Comparing methods with experiment: lattice constant a

BaAlBO3F2 (P-62c)
- calculated, HSE06: 4.889 Å
- calculated, PBEsol: 4.873 Å
- calculated, r²SCAN: 4.888 Å
- measured: 4.888 Å (single crystal, 296 K, single-crystal X-ray diffraction)

CrCoPt2 (P4/mmm)
- calculated, r²SCAN: 3.861 Å
- measured: 3.819 Å (diffraction)

ζ-Nb4C3
- calculated, r²SCAN: 3.152 Å
- calculated, PBEsol: 3.121 Å
- calculated, PBE+D3(BJ): 3.12 Å
- measured: 3.14 Å (laitakarite type)

Be2Nd2SiO7 (P-421m)
- calculated, PBEsol: 7.421 Å
- measured: 7.47 Å (diffraction)
- measured: 7.461 Å (295 K, powder X-ray diffraction)

PrBi2O4Br (P4/mmm)
- calculated, PBEsol: 3.934 Å
- measured: 3.938 Å (diffraction)

SmPd2Ga2 (I4/mmm)
- calculated, LDA: 4.058 Å
- calculated, PBE: 4.256 Å
- measured: 4.217 Å (298 K, diffraction)

B2 TaRu
- calculated, r²SCAN: 3.159 Å
- calculated, LDA: 3.115 Å
- calculated, PBE: 3.174 Å
- calculated, PBEsol: 3.14 Å
- measured: 3.187 Å (diffraction)

Hg3AsSe4I (P63mc)
- calculated, PBE+D3(BJ): 7.807 Å
- calculated, PBEsol: 7.742 Å
- measured: 7.705 Å (single crystal, 293 K, single-crystal X-ray diffraction)
- measured: 7.69 Å (hexagonal)